{"formula": "RhPd3ZnIn3 intermetallic", "sg": "Fd-3m", "xc": "r2SCAN+rVV10", "shear modulus [GPa]": 30.8, "Young's modulus [GPa]": 86.7}
{"formula": "Y2O2(SO4)", "sg": "C2/c", "xc": "r2SCAN+rVV10", "hole self-trapping energy [eV]": 0.81, "depth of the self-trapped hole's level [eV]": 2.24}
{"formula": "Sc5ZrN4 (scandium zirconium nitride)", "sg": "F222", "case": "(100) slab", "xc": "r2SCAN+rVV10", "surface energy [J/m²]": 1.6}
{"formula": "Zn4Sb2Te3", "sg": "I41/amd", "case": "interstitial H", "xc": "the study of a defect (r2SCAN+rVV10, against HSE06's band edges)", "defect's formation energy in mid-gap, under the growth that favours it [eV]": 1.71}
{"formula": "Al3IrS6", "sg": "Cc", "xc": "r2SCAN+rVV10", "energy of formation [eV per atom]": -1.0}
{"formula": "SrPb2SbAs", "sg": "R3m", "xc": "rev-vdW-DF2", "volume [Å³ per atom]": 33}
{"formula": "GdHf3Ti8O23F", "sg": "P1", "xc": "r2SCAN meta-GGA", "remark": "the magnetic order is undecided", "largest atomic moment [μB]": 6.84, "magnetisation [T]": 0.19}
{"formula": "BaCu2O2 (barium copper oxide)", "sg": "I4_1/amd", "xc": "r2SCAN+rVV10", "volume [Å³ per atom]": 16, "experiment": "volume = 16.48 Å³/atom (diffraction)"}
{"formula": "GdY7Si8O28", "sg": "P2", "xc": "HSE06 hybrid DFT", "theoretical band gap [eV]": 6.5}
{"formula": "Ba4Sr4Y4Al3SiO17N2F", "sg": "P1", "xc": "HSE06 hybrid DFT", "theoretical least direct gap [eV]": 4.24, "theoretical band gap with spin-orbit coupling [eV]": 4.24}
{"formula": "Cs4Li2SiAs2Te2", "sg": "P2/c", "xc": "r2SCAN+rVV10", "shear modulus [GPa]": 6, "Young's modulus [GPa]": 16}
{"formula": "Ca3MoO6 (calcium molybdenum oxide)", "sg": "P2_1/c", "case": "(11-2) slab", "xc": "r2SCAN meta-GGA", "surface energy [J/m²]": 1.1}